PET-MAD-S 1.6 (machine-learned potential) run on AgCdInSb2 (Cmc2_1), (001) in-plane biaxial strain of -1% finished: volume per atom = 26.5 Å³/atom
PET-OMat-S (machine-learned potential) run on calcite-type aluminium orthoborate finished: volume per atom = 8.1 Å³/atom; vs measured: volume 7.91 Å³/atom (diffraction)
rev-vdW-DF2 run on AsB2N (P-6m2) finished: volume per atom = 13.4 Å³/atom
r²SCAN+D3(BJ)-ATM run on rock-salt titanium(III) nitride, under uniaxial strain of -2% in the [001] direction finished: volume per atom = 9.3 Å³/atom; vs measured: unstrained TiN (Fm-3m): volume 9.51 Å³/atom (diffraction)
SCAN run on PbSe2Sn (R-3m) finished: volume per atom = 28.1 Å³/atom
DFT (PBE) run on ordered In0.25Ga0.25Al0.5Sb (P-4m2), under uniaxial strain of +2% in the [110] direction finished: volume per atom = 31.9 Å³/atom
SevenNet-0 (machine-learned potential) run on RbSO2F (P21/m), -1% biaxial strain in the (001) plane finished: volume per atom = 21.0 Å³/atom; vs measured: unstrained RbSO2F (P21/m): volume 19.16 Å³/atom (diffraction)
MACE-MPA-0 (machine-learned potential) run on TaVO5 (P2/m) finished: volume per atom = 12.0 Å³/atom; vs measured: TaVO5 (Pnma): volume 16.19 Å³/atom (diffraction)
PET-OMat-S (machine-learned potential) run on C3Hf2NZr2 (R-3m) finished: volume per atom = 12.6 Å³/atom
DFT (PBEsol) run on hexagonal manganese monoantimonide finished: volume per atom = 18.6 Å³/atom; vs measured: volume 21.26 Å³/atom (diffraction)
MACE-MPA-0 (machine-learned potential) run on NbO6Zr2 (P-3m1) finished: volume per atom = 11.1 Å³/atom
DFT (PBEsol) run on ordered Ta0.5Nb0.5N (Cm) finished: volume per atom = 10.7 Å³/atom
rSCAN run on CdTe2 (Pa-3) finished: volume per atom = 31.5 Å³/atom
DFT (PBEsol) run on NaBiS2 (R-3m) finished: volume per atom = 23.4 Å³/atom
DFT (PBE) run on ZrHfO4 (Pmmn) finished: volume per atom = 11.5 Å³/atom
DFT (PBEsol) run on CoOPdS (R3m), under uniaxial strain of +2.4% in the [0001] direction finished: volume per atom = 12.6 Å³/atom